DFT results

Crystal & Symmetry & measured & Method & Cell volume per atom [Å³/atom] \\
\hline
Y2Se3 & #70 & - & r2SCAN+rVV10 & 28.6 \\
HP-Bi2O3 & P31c & Bi2O3 (P-421c): volume 16.88 Å³/atom (diffraction) & HSE06 & 16.3 \\
Zn2CdMgS4 & #121 & - & r2SCAN & 21.6 \\
Fe2SrBa2O6 & #139 & - & r2SCAN+U & 14.9 \\